Simulation summary

- FeGeSc (P6̄2m): r2SCAN maximum local magnetic moment 2.79 μ_B, μ_0M_s 0.00 T, magnitude of the spin polarization at the Fermi level 0.00 %, E(lowest non-FM order) − E(FM) -9.1 meV per magnetic atom [measured: ordered moment 0.53 μB (for Fe, at 4 K, by neutron diffraction, on a single crystal)]
- O₅SSeSm₂Zr₂ (I4mm): HSE06 (remark: 4f levels left out) computed minimum direct band gap 3.04 eV, bandgap calculated with spin–orbit coupling (SOC) 2.91 eV
- BiRhS (P2₁3): r2SCAN net magnetic moment μ 0.00 μ_B/atom
- Ge₃IrPt₅ (I4̄m2): r2SCAN V/N 16.3 Å^3/atom